{"formula": "isolated Tc⁰–Ru⁰ atom pair", "case": "most stable electronic state found, E = 0 for the dissociated atoms", "xc": "scalar-relativistic MP2", "remark": "not checked against measurements", "interaction energy at a separation of 0.45 Å [eV]": 3745.5, "interaction energy at a separation of 0.5 Å [eV]": 2725.3, "interaction energy at a separation of 0.6 Å [eV]": 1549.6, "interaction energy at a separation of 0.7 Å [eV]": 914.7, "interaction energy at a separation of 0.8 Å [eV]": 531.5, "interaction energy at a separation of 0.9 Å [eV]": 307.8}
{"formula": "short-circuited MoN/wz-Ga0.67Sc0.33N/MoN heterostructure (N-terminated electrodes, all layers (0001)-oriented)", "case": "abrupt-interface single-domain slab with 8 cation planes, minority cations forming ordered zigzag chains, film lattice imposed in plane on NiAs-type MoN", "xc": "r²SCAN+rVV10", "remark": "not checked against measurements; an electrode reconstructed", "polarisation perpendicular to the film for its central atomic structure at E = 0, relative to the h-BN-like layered phase [μC/cm²]": 113.5, "electric displacement field at the center of the film [μC/cm²]": 112.8, "εzz at the film center (relative to bulk at the same in-plane lattice) [%]": 0.0}
{"formula": "yttrium-doped tetragonal HfO2 (space group P42/nmc) with Y on 6.25% of its cation sites and compensating vacancies on 1.56% of its O sites", "case": "on a (111) polar-phase template at +2% epitaxial strain, in its own energetically favored orientation, one Hf30Y2O63 quasirandom configuration", "xc": "r²SCAN+rVV10", "remark": "the tetragonal cell is distorted, and is tetragonal only on average", "volume per cation site [Å3]": 33.75, "average in-plane stress (positive = tensile, negative = compressive) [GPa]": 2.3}
{"formula": "rutile-type TiO2 with 4 Ce substituted for Ti per 8 formula units", "case": "space group P1, single quasi-random configuration, relaxed stress-free cell", "xc": "PBEsol", "remark": "not checked against measurements; the rutile cell is partly reconstructed", "min. optical phonon freq. at Γ (24 atoms/cell, no NAC) [cm⁻¹]": 62, "highest zone-centre optical phonon frequency in the 24-atom cell without LO-TO splitting [cm⁻¹]": 798}
{"formula": "Y-doped layered hexagonal AlN (4.17% of cation sites, layers held flat)", "case": "zero external stress, random alloy modelled by one Al46Y2N48 SQS", "xc": "r²SCAN+rVV10", "volume per cation site [Å3]": 19.98, "unit-cell c/a ratio": 1.262}
{"formula": "step in which adsorbed Nb(CH3)3Cl2 and adsorbed SiI3 react to give adsorbed Nb(CH3)3Cl and adsorbed SiClI3 on Si-terminated NbSi2(10-12)", "xc": "rev-vdW-DF2", "remark": "this method puts whole depositions too far uphill", "reaction energy for separately adsorbed reactants and products [eV]": 0.83}
{"formula": "amorphous Ga-Zn oxide (Ga:Zn = 1:2)", "case": "Zn atom (bonded to 4 O; 2.91 Å from the defect) at an O vacancy holding one H (charge +1; as H on metal; the missing O was bonded to 2 Ga and 2 Zn; nearest metals Ga at 1.7 Å, Zn at 2.5 Å, Zn at 2.7 Å, Zn at 3.4 Å and Ga at 3.6 Å)", "xc": "LAK on r²SCAN geometries", "remark": "such values missed their lab check; a learned potential made the glass; includes a lasting rearrangement of the glass", "zinc-67 quadrupolar coupling C_Q [MHz]": 35.2}
{"formula": "an isolated pair of neutral K and Tl atoms", "case": "lowest electronic state found, relative to the separate atoms", "xc": "scalar-relativistic PBE0", "remark": "not checked against measurements; lacks spin-orbit coupling, which matters here", "interaction energy at a separation of 1 Å [eV]": 178.6, "interaction energy at a separation of 1.1 Å [eV]": 119.7, "interaction energy at a separation of 1.2 Å [eV]": 81.63, "interaction energy at a separation of 1.3 Å [eV]": 56.36, "interaction energy at a separation of 1.4 Å [eV]": 39.30, "interaction energy at a separation of 1.5 Å [eV]": 27.64}
{"formula": "SiH3(NMe2) on the adsorbate-free Pd(111) surface", "case": "coverage 0.95 per nm², reacted: split into SiC2H7N (on Pd) and 2 × H (on Pd), 2 Si-H bonds opened", "xc": "r²SCAN+rVV10", "net atomic (Bader) charge on the original adsorbate atoms [e]": 0.91, "work function shift upon adsorption [eV]": -1.04}
{"formula": "amorphous phase of InGaZnO4 (270 K/ps quench)", "case": "O atom (bonded to 2 In and 2 Ga at 1.92 to 2.18 Å), non-defective cell, melt-quench realization 4", "xc": "LAK on r²SCAN geometries", "remark": "such values missed their lab check; a learned potential made the glass", "¹⁷O quadrupolar coupling constant C_Q [MHz]": 1.24}
{"formula": "bare Ru(0001)", "case": "(1-ethyl-1,4-cyclohexadiene)(ethylbenzene)ruthenium adsorbed on a full inhibitor layer of trimethoxy(propyl)silane (bound by Si(nPr)(OMe)3 → SiC6H15O3* + ½ H2; 1.9 per nm²), less one molecule per cell,, 1.57 nm² cell, gas at 10 Pa", "xc": "transition-state theory on optB88-vdW//r²SCAN+rVV10", "remark": "not checked against measurements; with estimated vibrations", "log10 of the equilibrium fractional coverage of the molecular (non-dissociated) precursor state at 250 °C, ignoring its reactions": -0.2}
{"formula": "unsupported (011) nanosheet comprising 8 cationic layers of orthorhombic Pca21-ZrO2", "case": "polarization along c, 1 NH2⁻ adsorbed on the positive surface and 1 H⁺ on the negative surface per 38 Å² cell", "xc": "PBEsol on r²SCAN+rVV10 geometries", "remark": "not checked against measurements; rough, as the bare film leaves this phase", "NH3 adsorption energy per pair of charges placed on the faces, relative to the clean slab (negative if exothermic) [eV]": 0.020}
{"formula": "amorphous SiO2 with 4.1 OH per nm²", "case": "Al atom (in AlCl; bonded to Cl, and to 3 O of the surface) of the adsorbed product of the step O-H* + O-AlMeCl* → (O)2AlCl* + CH4 (earlier: AlMe2Cl monomer binds at O-H and loses Me as CH4), coverage 0.69 per nm²", "xc": "HSE06 ΔSCF on r²SCAN+rVV10 geometries", "remark": "not checked against measurements; one small patch, and a learned potential made the glass; the surface is metastable, as it has a lower form; the product may have lower forms", "Al 2p3/2 core-electron binding energy shift (ΔCEBE) relative to Al attached to 2 C and Cl in an isolated (CH3)2AlCl molecule [eV]": 0.50}
{"formula": "Li interstitial inside the layer of free-standing monolayer 2H-MoSe2", "xc": "HSE06", "remark": "the same atoms are lower as another defect; such sites, shapes and spins missed their lab check", "q_Bader(Li), charge state -2 [e]": 0.79}
{"formula": "bare W(110) surface", "case": "reaction HfCp2Cl2 → Hf(C5H5)2Cl* + Cl* (HfCp2Cl2 = dichlorobis(cyclopentadienyl)hafnium) at a full inhibitor layer of acetic acid (bound by AcOH → C2H3O2* + ½ H2; 7.4 per nm²), surface cell area 1.48 nm²", "xc": "optB88-vdW//r²SCAN+rVV10", "remark": "not checked against measurements; from a constrained structure, not a true saddle", "ETS relative to the separated reactants [eV]": 5.60, "ETS − EIS, with the adsorbed state as initial state (IS) [eV]": 6.26}
{"formula": "monoclinic (P21/c) ZrO2 where Y and Sc occupy 3.12% and 3.12% of the cation sites and compensating vacancies occupy 1.56% of the O sites", "case": "zero external stress, random alloy modelled by one Zr30YScO63 SQS", "xc": "HSE06", "average low-frequency dielectric constant at constant strain": 19.0, "smallest principal static relative permittivity, strain-clamped": 16.3, "middle eigenvalue of the static dielectric tensor at fixed strain": 19.7, "largest principal static dielectric constant at fixed strain": 21.1}
{"formula": "gas-phase dissociative ionization e⁻ + Ir(thd) → Ir⁺ + thd + 2 e⁻", "case": "thd: 2,2,6,6-tetramethyl-3,5-heptanedionato", "xc": "B2GP-PLYP-D3(BJ)//ωB97X-D3(BJ)", "remark": "not checked against measurements; includes a large, rough spin-orbit shift; a ground state's spin is unsure", "thermochemical threshold at 0 K [eV]": 12.31}
{"formula": "bare TiN(100) slab", "case": "tricarbonyl(1,3-cyclohexadiene)ruthenium adsorbed on a full inhibitor layer of pyridine (bound by pyridine → C5H4N* + ½ H2; 4.5 per nm²), less one molecule per cell,, surface cell area 1.78 nm²", "xc": "r²SCAN+rVV10", "remark": "not checked against measurements", "adsorption energy for molecular (undissociated) adsorption, negative if favourable [eV]": -0.57}
{"formula": "the gas-phase ion-pair formation e⁻ + CH2FO → CH2F⁺ + O⁻ + e⁻", "case": "parent molecule: fluoromethoxy radical", "xc": "CCSD(T)//ωB97X-D3(BJ)", "remark": "not checked against measurements", "thermochemical threshold at 0 K [eV]": 11.88}
{"formula": "O-site N in amorphous In-Ga mixed oxide ([In]:[Ga] = 1:1)", "case": "site mean, EF set to the CBM, μ values = ½E(N2) and ½E(O2)", "xc": "HSE06", "remark": "a learned potential made the glass; not checked against measurements, and a related check on crystals missed; a single hole may be bound too weakly", "E_f (q = 0) [eV]": 4.69}
{"formula": "CH3N(CH)CH3* dissociation to CH3N(CH)CH2* + H* on Ni-terminated δ-Ni2Si(100) (cell axes ordered b < a < c)", "xc": "harmonic transition-state theory on optB88-vdW//rev-vdW-DF2", "remark": "the same calculation in rev-vdW-DF2 missed its lab check on barriers", "log10 k_fwd (s⁻¹) at 200 °C": 4.9, "log10 k_fwd (s⁻¹) at 300 °C": 6.2, "log10 k_fwd (s⁻¹) at 400 °C": 7.0, "log₁₀(k_−1/s⁻¹), reverse step, per site with θ = 1 for each reacting adsorbate, T = 300 °C": 8.0}
{"formula": "clean (110) surface of GaAs", "case": "C atom (bonded to 3 H and O) of intact adsorbed MeOH, adsorbate coverage of 0.74 per nm²", "xc": "r²SCAN on r²SCAN+rVV10 geometries", "remark": "less sure, as electrons probably drifted into a level that the hole pulls down", "final-state Bader charge of C, including the core-hole charge [e]": -0.61, "Bader electron gain ΔN of the adsorbate in response to core ionization (overestimates the transferred charge)": 0.21}
{"formula": "4H-Ag", "xc": "RPBE", "lattice parameter a [Å]": 2.9763, "cell length c [Å]": 9.7494, "observed": "a = 2.886, c = 10 Å (diffraction)"}
{"formula": "one Zn atom on free-standing graphene with a six-atom hole (one ring)", "xc": "rev-vdW-DF2 on r²SCAN+rVV10 geometries", "remark": "the same calculation in r2SCAN+rVV10 missed its lab check", "E_ads at the most favorable site, referenced to the isolated atom, positive for binding [eV]": 3.59, "energy at the most stable site relative to an adatom on the pristine sheet [eV]": -3.47}
{"formula": "Cu", "sg": "Fm-3m", "case": "N_i–S_Cu defect pair, 108-site cell, 2.74 Å separation, no common host neighbours, N with 5 Cu neighbours", "xc": "r²SCAN", "remark": "not checked against measurements", "Eb (positive if bound) [eV]": -0.227}
{"formula": "gaseous RhO⁺", "case": "triplet, cation of: rhodium monoxide", "xc": "B2GP-PLYP-D3(BJ)//ωB97X-D3(BJ)", "ΔE_elec (quintet − triplet) [eV]": 0.91}
{"formula": "amorphous HfO2 with 6.7 OH per nm²", "case": "reaction BuPO3H2 → O2P(OH)Bu* + H* (by O-H scission; BuPO3H2 = butylphosphonic acid), 1.19 nm² cell", "xc": "rev-vdW-DF2//r²SCAN+rVV10", "remark": "r2SCAN+rVV10 missed its lab check on barriers; a lower path may exist; one patch of a glass that a learned potential made", "ETS − EIS, with the adsorbed state as initial state (IS) [eV]": 0.00, "ETS relative to the separated reactants [eV]": -1.91}
{"formula": "ionizing collision of an electron with a free RuOF2 molecule producing RuOF + F⁺ + 2e", "xc": "ωB97M-V//ωB97X-D3(BJ)", "remark": "not checked against measurements; a ground state's spin is unsure", "thermochemical threshold at 0 K [eV]": 21.56}
{"formula": "CH3C(O)CC(CH3)O(ads) on NiAl(110) with Al/Ni termination", "xc": "rev-vdW-DF2", "remark": "this method missed its lab check", "formation energy relative to CH4(g), H2O(g) and H2(g) [eV]": 4.27}
{"formula": "an O vacancy with 2 N in place of 2 O beside it near the interface of amorphous HfO2 on amorphous In2O3", "case": "2.0 Å into the amorphous HfO2 from interface 1", "xc": "HISS", "remark": "one site in one model; a nearby site is lower; a lower state of another sort isn't counted; includes a wider rearrangement of the stack; an unsure charge correction; the same calculation in HSE06 missed its lab check", "(+4/+3) charge transition level above the VBM of amorphous In2O3 [eV]": 1.94}
{"formula": "amorphous SiBCN with 8% H (modelled as Si28B24N54C8H10)", "case": "reaction B-N + NH3 → B-NH2 + H-N of one molecule with one B-N bond, at one 1.48 Å bond picked for a low transition state, with the attacked B bonded to 2 N and 1 C, and the leaving N to 2 B and 1 Si at angles of 102° and 112° to the bond", "xc": "r²SCAN+rVV10", "remark": "this method missed its lab check on reaction energies; the glass is a bond-switching model; other bonds change too; this glass's gap and easiest reactions may be those of defects; the molecule falls apart with next to no barrier", "reaction Gibbs energy at 25 °C and 1 bar partial pressure of each gas [eV]": -0.66, "reaction Gibbs energy at 400 °C and 1 bar partial pressure of each gas [eV]": -0.04, "reaction Gibbs energy at 900 °C and 1 bar partial pressure of each gas [eV]": 0.74}
{"formula": "NH2 on the (111) surface of iridium precovered with 5.8 NH species per nm²", "case": "supercell area of 1.03 nm²", "xc": "rev-vdW-DF2", "smallest bond length between N of the adsorbate and Ir of the surface [Å]": 2.10, "N-H bond length of the adsorbed species [Å]": 1.02}